First-principles data

When SnSSe (Imma, #74) is calculated with r2SCAN, the average volume per atom is 25 Å3/atom.

When Pb4HfZrSn2O12 (Amm2, #38) is calculated with PBE, the average volume per atom is 15 Å3/atom.

We ran AM05 on SnSiGe8C2 (Cm, #8) and found that its average volume per atom is 20 Å3/atom.

When H-phase Ti2AlN is calculated with MACE-MPA-0 (machine-learned potential), the average volume per atom is 13 Å3/atom.

We ran PBEsol on PtPdSi2 (Pmn21) and found that its average volume per atom is 15 Å3/atom.

We ran LDA on K3Au3Sb2 (R-3m, #166) and found that its average volume per atom is 27 Å3/atom. Experiment gives it a volume of 29.83 Å³/atom (diffraction).

When monoclinic ZrO2 (P21/c) is calculated with MACE-MPA-0+D3(BJ) (machine-learned potential), the average volume per atom is 12 Å3/atom. As measured, it has a volume of 11.74 Å³/atom (diffraction).

We ran PET-OMat-S (machine-learned potential) on AlInO3 (R3c) and found that its average volume per atom is 11 Å3/atom.

We ran rev-vdW-DF2 on SrBiS2F (P4/nmm, #129) and found that its average volume per atom is 23 Å3/atom. Measurements on it find a volume of 22.98 Å³/atom (300 K, diffraction).

When TiNbSi4 (F222, #22) is calculated with PBE, the average volume per atom is 14 Å3/atom.

We ran SevenNet-l3i5 (machine-learned potential) on LiSc2AuO4 (C2/m, #12) and found that its average volume per atom is 14 Å3/atom.

We ran PBE on Nb3CN2 (Amm2, #38) and found that its average volume per atom is 12 Å3/atom.

When Hf2TiS3Se3 (Cm) is calculated with rev-vdW-DF2, the average volume per atom is 22 Å3/atom.

When Fe5CoNi4 (P2/m, #10) is calculated with MEAM (force field), the average volume per atom is 11 Å3/atom.

We ran PBE on W2CoB2 (Immm, #71) and found that its average volume per atom is 10 Å3/atom. In experiments on it, the volume is 10.26 Å³/atom (diffraction).

We ran rigid-ion Morse (force field) on tetragonal perovskite BTO (remark: doubtful) and found that its average volume per atom is 13 Å3/atom. In experiments on BaTiO3 (P4mm), the volume is 12.86 Å³/atom (diffraction).

We ran PET-MAD-S 1.6 (machine-learned potential) on Zn3CdTe4 (P-43m, #215) and found that its average volume per atom is 30 Å3/atom.

When Sn3PbS4 (Pm-3m) is calculated with SevenNet-l3i5 (machine-learned potential), the average volume per atom is 25 Å3/atom.

When Hf5Zr3C2N6 (Pm, #6) is calculated with r2SCAN, the average volume per atom is 12 Å3/atom.

When Ti2SnSiO8 (I-4m2) is calculated with SevenNet-0+D3(BJ) (machine-learned potential), the average volume per atom is 11 Å3/atom.

We ran PBEsol on CdAgPO4 (Cmcm, #63) and found that its average volume per atom is 12 Å3/atom.

When Ti2ZrNbGe2Si6 (C222, #21) is calculated with PBEsol, the average volume per atom is 15 Å3/atom.

When Bi4Se3S3 (P2/m, #10) is calculated with LDA, the average volume per atom is 26 Å3/atom.

When LiNbO3-type manganese(II) titanate is calculated with PET-OMat-S (machine-learned potential) (remark: not the ground state), the average volume per atom is 11 Å3/atom. Measurements on MnTiO3 (R-3) find a volume of 10.89 Å³/atom (diffraction).